Calculated properties

Ba₂In₂O₅ (barium indium oxide) (space group C2/c), Ge_{In}, 1 in 8
functional: r2SCAN
theoretical largest energy gap near the Fermi level: 1.284 eV
theoretical occupied-unoccupied gap: 0.000 eV
experiment: Ba2In2O5 (Ima2): optical gap 2.94 eV (at an unstated temperature, by diffuse reflectance spectroscopy, on a polycrystal)

Li3NbO4 (space group I-43m), Al substituting for Nb, 1 in 4
functional: r²SCANh
theoretical largest energy gap near the Fermi level: 3.311 eV
theoretical occupied-unoccupied gap: 1.665 eV
total spin moment ms of the cell: 2 Bohr magnetons
largest single-site spin moment (m_max): 0.584 Bohr magnetons

Cs₄Ti₃S₁₄ (space group C2/c), Hf_{Ti} (8-fold site), 1 in 6
functional: HSE06
theoretical largest energy gap near the Fermi level: 2.378 eV
theoretical occupied-unoccupied gap: 2.378 eV

In8P4As3Sb (space group Cm)
functional: HSE06
theoretical largest energy gap near the Fermi level: 0.316 eV
theoretical occupied-unoccupied gap: 0.316 eV

K3YCl6 (space group R-3)
functional: PBEsol
theoretical largest energy gap near the Fermi level: 5.394 eV
theoretical occupied-unoccupied gap: 5.394 eV

GaAl3Sb4 (space group Pm), Pb substituting for Ga, 1 in 4
functional: vdW-DF-cx
remark: doubtful
theoretical largest energy gap near the Fermi level: 0.290 eV

BaPd₂S₄ (space group P2₁/m), Se_{S} (next to 1 S), 1 in 32
functional: r2SCAN
theoretical largest energy gap near the Fermi level: 1.060 eV
theoretical occupied-unoccupied gap: 1.060 eV

Ag₃PSe₄ (space group Pmn2₁), Au_{Ag} (site 1 of 2), 8.33% Au
functional: r2SCAN
theoretical largest energy gap near the Fermi level: 0.764 eV
theoretical occupied-unoccupied gap: 0.764 eV

Sr₃Ta₂O₈ (space group R3̄m), V_{O}× (2-fold site), 52-atom cell
functional: HSE06
remark: doubtful
theoretical largest energy gap near the Fermi level: 2.963 eV

Cs₂AgBiBr₆ (caesium silver bismuth bromide) (space group I4/mmm), Te_{Br}, 1 in 18
functional: PBEsol
remark: doubtful: the moment doesn't fit the electron count, so bands are partly filled on this k-mesh
theoretical largest energy gap near the Fermi level: 0.671 eV
theoretical occupied-unoccupied gap: 0.000 eV
experiment: Cs2AgBiBr6 (double perovskite, Fm-3m): band gap 2.19 eV (earlier high-pressure experiment)

CaPb₄S₅ (space group I4/m), Ca_{Pb}×, 40-atom cell
functional: DD-RSH-CAM
theoretical largest energy gap near the Fermi level: 1.728 eV
theoretical occupied-unoccupied gap: 1.728 eV

chalcopyrite AgAlSe2 (space group I-42d), Be substituting for Ag, 1 in 8
functional: optB86b-vdW
theoretical largest energy gap near the Fermi level: 1.164 eV
theoretical occupied-unoccupied gap: 0.000 eV
experiment: undoped AgAlSe2 (I-42d): band gap 2.55 eV